compound & space group & system & theory & calculated band-gap energy [eV] & measured \\
\hline
ordered Ga$_{0.5}$Al$_{0.5}$As & P3m1, #156 & (0001) biaxial strain, ε = +1.2% & HSE06@PBE & 1.55 & - \\
La$_{2}$Mn$_{3}$Ir$_{3}$Ge$_{4}$ & P2/m, #10 & - & GGA-PBEsol & 0.00 & - \\
MgH$_{2}$MoO$_{5}$ & P-1, #2 & uniaxially strained by +1% along [001] & GGA-PBE & 4.00 & - \\
Cs$_{2}$AgSbCl$_{6}$ double perovskite & - & - & r²SCAN & 1.62 & - \\
antifluorite Na$_{2}$Se & - & - & PBEsol+SOC & 1.90 & - \\
ordered Mg$_{0.5}$Zn$_{0.5}$Sc$_{2}$Se$_{4}$ & F-43m, #216 & - & PBE0 & 2.15 & - \\
wurtzite MgTe & - & - & WC & 2.39 & band gap 3.49 eV (β, wurtzite, direct) \\
InGaN2 & P-6m2 & - & HSE & 1.01 & In0.5Ga0.5N (alloy, wurtzite, P63mc): band gap 1.75 eV (film, 295 K, optical absorption) \\
ordered Ge$_{0.5}$Sn$_{0.5}$SSe & - & isolated sheet, uniaxial strain of +2.4% parallel to the shortest primitive vector, no Poisson relaxation & HSEsol & 1.16 & - \\
PbSnO$_{2}$ & Cmc2$_{1}$, #36 & - & HSE & 2.16 & - \\
RbLuSn$_{2}$O$_{6}$ & Amm2, #38 & under an applied pressure of 1.5 GPa & AM05 & 0.76 & - \\
CuHgSBr & Pmma & +3% biaxial strain in the (100) plane & revTPSS & 0.59 & - \\